Simulation summary

- Ga₃PAs₂ (No. 44), -2.25% uniaxial strain along [001]: DFT (PBE) (remark: without LO-TO splitting) highest Γ-point phonon frequency 344 cm-1
- GaP: DFT-LDA (remark: without LO-TO splitting) highest Γ-point phonon frequency 373 cm-1; vs measured: highest zone-centre phonon = 364.2 cm⁻¹ (far-infrared ellipsometry)
- EuSiN₂ (No. 156): SevenNet-l3i5 (machine-learned potential) (remark: without LO-TO splitting) highest Γ-point phonon frequency 926 cm-1
- Ga₂CO (No. 156): SevenNet-l3i5 (machine-learned potential) (remark: without LO-TO splitting) highest Γ-point phonon frequency 642 cm-1